Calculated properties

## Pt2BiSbAs2 [P21]
PET-OMat-S (machine-learned potential) results
mean atomic volume: 21.6 A^3/atom

## Co7LiCu4 [No. 25]
SevenNet-0 (machine-learned potential) results
mean atomic volume: 11.2 A^3/atom

## Co4Ag3 [No. 166], uniaxial strain ε = -1.5% along [11-20]
EAM (force field) results
mean atomic volume: 13.8 A^3/atom

## ZrTa2W8 [No. 12]
hybrid DFT (HSE06) results
mean atomic volume: 16.6 A^3/atom

## silver indium diselenide [No. 43]
DFT-PBEsol results
mean atomic volume: 27.3 A^3/atom
lab value: AgInSe2 (I-42d): volume 27.27 Å³/atom (diffraction)

## NaInSnF6 [No. 149]
DFT-PBEsol results
mean atomic volume: 17.9 A^3/atom

## TiAlO3 [No. 148], +0.5% (0001) biaxial strain
DFT (r2SCAN) results
mean atomic volume: 9.6 A^3/atom

## Mn3WO6 [No. 148], uniaxial strain ε = -0.5% along [11-20]
rSCAN results
remark: not the ground state
mean atomic volume: 11.7 A^3/atom
lab value: unstrained Mn3WO6 (R-3): volume 11.96 Å³/atom (diffraction)

## C18H10Cl2O2S2 [No. 2], at 2 GPa
MACE-MPA-0+D3(BJ) (machine-learned potential) results
mean atomic volume: 10.6 A^3/atom
lab value: C18H10Cl2O2S2 (P-1) at ambient pressure: volume 11.20 Å³/atom (130 K, diffraction)

## SnGe5 [Cm]
DFT (LDA) results
mean atomic volume: 23.6 A^3/atom

## TiPtSi [No. 189]
optPBE-vdW results
mean atomic volume: 15.2 A^3/atom

## Ti2ZrRuN4 [No. 187], at 9 GPa
DFT-PBEsol results
mean atomic volume: 9.9 A^3/atom

## V2C [P-3m1]
DFT (r2SCAN) results
mean atomic volume: 10.8 A^3/atom
lab value: V2C (Pbcn): volume 10.99 Å³/atom (diffraction)

## Ag2ClI [P3m1], +1.5% uniaxial strain along [11-20]
DFT (LDA) results
mean atomic volume: 28.0 A^3/atom

## M'-yttrium tantalate
DFT (r2SCAN) results
mean atomic volume: 12.3 A^3/atom
lab value: volume 12.21 Å³/atom (diffraction)

## Ba2Bi2O5 [No. 46]
PET-OMat-S (machine-learned potential) results
mean atomic volume: 20.3 A^3/atom

## simple cubic barium bismuthate, at 16 GPa
PET-OMat-S (machine-learned potential) results
mean atomic volume: 15.5 A^3/atom
lab value: BaBiO3 (C2/m) at ambient pressure: volume 16.51 Å³/atom (diffraction)

## WSnPtS6 [No. 156]
r2SCAN+rVV10 results
mean atomic volume: 20.1 A^3/atom

## Ta7Mo [No. 166]
EAM (force field) results
mean atomic volume: 17.7 A^3/atom

## Ca2NiN2 [No. 12], uniaxial strain ε = -1% along [010]
DFT (r2SCAN) results
mean atomic volume: 15.0 A^3/atom
lab value: unstrained Ca2NiN2 (I4/mmm): volume 15.56 Å³/atom (297 K, diffraction)

## YLuN2 [No. 164], at 16 GPa
MS1 results
mean atomic volume: 13.0 A^3/atom

## TaPd2Cu [No. 139]
EAM (force field) results
remark: doubtful: it relaxed to a cell whose proportions differ from the given one's by over 8%
mean atomic volume: 14.8 A^3/atom

## BaPtSi3 [No. 107], -4.5% (001) biaxial strain
PET-OMAD-S (machine-learned potential) results
mean atomic volume: 18.2 A^3/atom

## WCrPd6 [No. 25]
DFT-PBEsol results
mean atomic volume: 14.4 A^3/atom

## tetragonal strontium molybdate, at 4 GPa
DFT (r2SCAN) results
mean atomic volume: 14.0 A^3/atom
lab value: SrMoO4 (I41/a) at ambient pressure: volume 14.59 Å³/atom (diffraction)

## Mg6S5Se [No. 160]
PET-OMAD-S (machine-learned potential) results
mean atomic volume: 23.1 A^3/atom

## Ga4As3Sb [No. 215]
hybrid DFT (HSE06) results
mean atomic volume: 24.3 A^3/atom

## vanadium monoxide [No. 166], C2/m starting geometry
DFT (r2SCAN) results
mean atomic volume: 8.7 A^3/atom
lab value: VO (Fm-3m): volume 8.57 Å³/atom (diffraction)

## In3GaAs4 [No. 139], at 2 GPa
DFT (r2SCAN) results
mean atomic volume: 21.5 A^3/atom

## NpFe2Si2 [No. 139]
MACE-MPA-0 (machine-learned potential) results
mean atomic volume: 15.1 A^3/atom

## Ta4VFe5 [No. 123]
DFT-PBEsol results
mean atomic volume: 13.4 A^3/atom

## InAl2N2As [No. 156]
DFT-PBEsol results
mean atomic volume: 14.9 A^3/atom